First-principles data

* MnGe in P6/mmm, no. 191, spins alternating (0001) planes: PBEsol density of states within about 0.4 eV of the Fermi energy 0.896 states/eV per atom, maximum atom-resolved spin moment 1.807 μ_B, energy referenced to the solution from a ferromagnetic initial guess 21.42 meV per Mn atom; vs observed: MnGe (B20 cubic, P213): ordered moment 1.83 μB (for Mn, 10 K, neutron powder diffraction)
* ordered ScRh2Ga0.5Al0.5 in P4/mmm, no. 123: vdW-DF3-opt1 density of states within about 0.2 eV of the Fermi energy 0.141 states/eV per atom